Simulation summary

At the DFT-PBEsol level, zinc-blende cadmium sulfide (+2% uniaxial strain along [110]) shows a theoretical smallest direct gap of 0.908 eV. In experiments on unstrained CdS (sphalerite, F-43m), the band gap is 2.42 eV (298 K).
At the HISS level, CuK4CsO2Se (P4/mmm, No. 123) (-1.5% uniaxial strain along [001]) shows a theoretical smallest direct gap of 3.162 eV.
At the hybrid DFT (HSE06) level, ordered Sc0.75Al0.25N (I4/mmm, No. 139) (+0.5% biaxial strain in the (001) plane) shows a theoretical smallest direct gap of 1.406 eV, an energy relative to the unstrained cell of 0.652 meV/atom and a mean in-plane stress, positive in tension of 2.116 GPa.
At the revTPSS level, IrBaNaH6 (F-43m, No. 216) shows a theoretical smallest direct gap of 3.389 eV.
At the TASK level, Sc2Ga2BN5 (Imm2, No. 44) shows a theoretical smallest direct gap of 2.934 eV.
At the hybrid DFT (HSE06) level, Mg2CdZnSe4 (Amm2) shows a theoretical smallest direct gap of 2.567 eV.
At the r2SCAN+D3(BJ)-ATM level, cubic strontium titanate (Pm-3m, No. 221) shows a theoretical smallest direct gap of 2.639 eV. Measurements on it find a smallest direct gap of 3.77 eV (cubic perovskite, single crystal, 300 K, spectroscopic ellipsometry).
According to WC, AlSc3O6 (P-3m1, No. 164) has a theoretical smallest direct gap of 3.339 eV.
At the BEEF-vdW level, Cd2Zn3SeTe4 (R3m) shows a theoretical smallest direct gap of 0.592 eV.
At the DFT-PBEsol level, SrPbSn2O6 (Imm2) shows a theoretical smallest direct gap of 2.242 eV.
At the DD-r2SCANH level, AgYSe2 (P212121, No. 19) shows a theoretical smallest direct gap of 2.333 eV.
According to DD-r2SCANH, Hg4Pb2Se3S3 (P1, No. 1) (+3% biaxial strain in the (001) plane, other dimensions held) has a theoretical smallest direct gap of 2.163 eV.